Computed values

According to rVV10, Sr₂Ca₂IBr₇ in Cm has a formation energy of -2.32 eV/atom.
At the DSH level, TaSe₂H in R3m (on the lattice of TaS2H) shows a computed smallest direct gap of 2.861 eV.
At the r²SCAN level, Sc₂In₂S in R-3m (-0.5% uniaxial strain along [11-20]) shows a lowest optical phonon at the zone centre (negative if imaginary) of 51.08 cm⁻¹.
At the MACE-MPA-0 (machine-learned potential) level, HgP₂ in P6₃/mmc (remark: doubtful: it relaxed to a cell whose proportions differ from the given one's by over 8%) shows a lowest optical phonon at the zone centre (negative if imaginary) of 12.02 cm⁻¹.
At the GGA-PBEsol level, AuLi₂Zn in F-43m shows a bulk modulus of 66 GPa.
At the r²SCAN level, Ti₃Al (trititanium aluminide) in I4/mmm shows a bulk modulus of 119 GPa. In experiments on Ti3Al (P63/mmc), the bulk modulus is 113 GPa.
According to GGA-PBEsol, TiSiO₄ (titanium orthosilicate) in P2/c has a lowest optical phonon at the zone centre (negative if imaginary) of 179.2 cm⁻¹, a mean electronic relative permittivity of 5.775, a mean lattice thermal conductivity at 300 K of 10.10 W/(m K), a mean lattice thermal conductivity at 300 K with a single isotope of each element of 10.15 W/(m K) and a long-wavelength refractive index (mean over directions) of 2.403.
According to LAK, HfSe in P-6m2 (on the lattice of TiSe) has a density of states within about 0.2 eV of the Fermi level of 0.070 states/eV per atom.